In experiments on Ba2NiOsO6 (P-3m1), the volume is 13.36 Å³/atom (diffraction).
Task: estimate the r²SCAN result for Ba2NiOsO6 (P63mc).
Answer: mean atomic volume 14 A^3/atom

Q: What does r²SCAN give for W4CoNiB4 (Pmmm)?
A: The mean atomic volume is 10 A^3/atom.